r²SCAN run on Sr2HfIrO6 (space group Fm-3m), 193Ir Mössbauer parameters finished: iridium isomer shift referenced to metallic iridium = -1.02 mm/s, quadrupolar splitting for Ir = 0.00 mm/s
r2SCAN+rVV10 run on Tl2BiP2S7 (space group C2/c) finished: effective mass of holes in the c direction = 1.3 m0, effective hole mass parallel to b = 4.3 m0, mh* normal to the bc plane = 26 m0
r2SCAN shifted to the HSE06 gap run on scheelite yttrium niobate finished: n∞ = 2.08, optical dielectric constant = 4.34, optical constant n at 589 nm = 2.12, long-wavelength Δn = 0.081, birefringence value (Δn) at λ = 589 nm = 0.088, Abbe number = 38
r²SCAN run on Ba2LaInO5 (space group Cmc21) finished: formation energy = -2.77 eV/atom
r²SCAN run on TaMn2B4 (space group Immm) finished: formation energy = -0.60 eV/atom
r²SCAN run on NbMnRuZn (space group F-43m) finished: ε1 at 633 nm = 8.7, imaginary dielectric function ε2(633 nm) = 36
r2SCAN+U run on 8H hexagonal barium manganite finished: B/G = 1.97, longitudinal sound velocity = 5.58 km s⁻¹, speed of sound (transverse waves) = 3.07 km s⁻¹, average sound velocity = 3.42 km s⁻¹, T_Debye = 431 K, glass limit of κ_lat = 1.2 W/m-K; vs experiment: BaMnO3 (15R hexagonal perovskite, R-3m): Debye temperature = 358 K (ceramic, calorimetric, relaxation calorimetry)
r²SCAN run on Ca2MgPt2In3 (space group Cm) finished: width of the hyperbolic frequency range = 0.00 eV, mean imaginary part of the interband dielectric function from 800 to 2500 nm = 30
r2SCAN+U run on CuCr4O12 (space group C2) finished: magnetic polarization J = 0.050 T, spin polarisation P(EF) = 100 %
r²SCAN run on MnAu8In2 (space group C2/m) finished: formation energy = -0.14 eV/atom
GW (G0W0 from r2SCAN) run on cobalt orthotitanate (Co2TiO4) (space group Imma) finished: calculated electronic band gap = 1.46 eV
r²SCAN run on Pd5Cd (space group Cmmm) finished: ε″ (interband, 0.5 eV) = 84, ε″ (interband, 0.75 eV) = 61, ε″ (interband, 1 eV) = 48, ε″ (interband, 1.25 eV) = 35, ε″ (interband, 1.5 eV) = 26, ε″ (interband, 2 eV) = 17
r2SCAN+rVV10 run on C10H8Br2N2Zn (space group C2/c) finished: mean N Bader volume = 13.7 Å³, mean H Bader volume = 6.5 Å³, mean Zn Bader volume = 13.3 Å³, mean C Bader volume = 10.7 Å³, mean Br Bader volume = 41.1 Å³
r2SCAN+U+rVV10 run on MgVCl4 (space group P2/m) finished: effective hole mass parallel to b = 9.4 m0, hole mass 3° off the a-axis = 16 m0, hole effective mass at 3° from the normal to the ab plane = 45 m0
r²SCAN run on Mn6CoRu (space group Cmmm) finished: mean imaginary part of the interband dielectric function from 800 to 2500 nm = 33
r²SCAN run on Cs2RbAs2Cl9 (space group P-3m1) finished: band gap Eg neglecting spin-orbit coupling (r2SCAN) = 2.63 eV
r2SCAN+rVV10 run on YBi5 (space group Cmmm) finished: calculated electronic band gap = 0.00 eV
r2SCAN+SOC run on Na2Pb2O3 (space group C2/m) finished: VB spin splitting = 0.00 meV, valence-band spin-splitting strength αv = 0.00 eV Å, spin-splitting energy ΔE (CB) = 0.00 meV, k-linear conduction-band spin-splitting coefficient = 0.00 eV Å
r2SCAN shifted to the HSE06 gap run on TeSeO4 (space group Cc) finished: n∞ = 2.06, optical dielectric constant = 4.26, optical constant n at 589 nm = 2.14, long-wavelength Δn = 0.274, birefringence value (Δn) at λ = 589 nm = 0.326, Abbe number = 20
r²SCAN run on LaMgAu2Ga (space group I-4m2) finished: wavelength of the reflectance dip = 480 nm, reflectivity at the bottom of the spectral dip = 46 %
r2SCAN+rVV10 run on Fr3InS3 (space group C2/m) finished: volume per atom = 38.2 Å3/atom
r2SCAN+U run on Rb2InWF6 (space group Fm-3m) finished: formation energy = -2.57 eV/atom
r2SCAN+rVV10 shifted to the HSE06 gap run on Ag3NbCl8 (space group C222) finished: calculated energy difference ΔE (absorption onset minus band gap) = 0.01 eV, direct absorption edge (α = 10 μm⁻¹) = 2.13 eV, ideal solar cell efficiency η (thickness L = 0.5 μm, direct absorption) = 23.5 %
r²SCAN run on LiSrRhF6 (space group P312) finished: E_hull = 2 meV per atom, cohesive energy Ec = 4.51 eV/atom, density ρ = 4.16 g/cm3
r²SCAN run on BaZnPuO5 (space group C2/c) finished: formation energy = -2.58 eV/atom
r²SCAN run on Ca4Pt4Si3 (space group C2/c) finished: 5d orbital population per Pt atom (occupied states) = 9.2, DOS-weighted average of E − EF over occupied Pt 5d states = -3.90 eV, 3p orbital population per Si atom (occupied states) = 3.4, DOS-weighted average of E − EF over occupied Si 3p states = -3.49 eV
r2SCAN+U run on Cu2Ti3W(PO4)6 (space group P1) finished: 3d orbital population per Cu atom (occupied states) = 9.7, mean energy of the filled copper 3d states measured from the valence band edge = -0.55 eV, 3d orbital population per Ti atom (occupied states) = 1.9, mean energy of the filled titanium 3d states measured from the valence band edge = -6.12 eV, 5d orbital population per W atom (occupied states) = 3.5, mean energy of the filled tungsten 5d states measured from the valence band edge = -4.59 eV
r²SCAN run on RbUPuO6 (space group C2/m) finished: magnitude of the Pu spin magnetic moment with spin-orbit coupling = 2.54 μ_B, spin contribution to the total magnetic moment with SOC = 2.84 μB per formula unit
r2SCAN+U run on manganese(II) metaphosphate (MnP2O6) (space group C2/c) finished: average electron effective mass = 0.51 m0
r²SCAN run on CaSn(CO3)2 (space group R-3) finished: ab-plane effective electron mass = 0.96 m0, electron effective mass along the c axis = 6.3 m0
r2SCAN+rVV10 run on CdI3 (space group C2) finished: E_hull = 34 meV per atom, cohesive energy Ec = 1.92 eV/atom, density ρ = 4.99 g/cm3, energy of formation including the spin-orbit interaction = -0.488 eV/atom
HSE06 run on cadmium sulfide (CdS) (space group Pmmn) finished: calculated smallest direct band-gap energy Eg,dir = 2.20 eV, calculated SOC-corrected band gap = 2.20 eV; vs experiment: CdS (P63mc): band gap = 2.5 eV (298 K); CdS (phase not stated): band gap = 2.5 eV (macroscopic crystal)